Computed values

formula, method, atomic volume [Å³/atom], lab value
wolframite-type magnesium tungsten oxide, AM05, 11.0, volume 11.00 Å³/atom (diffraction)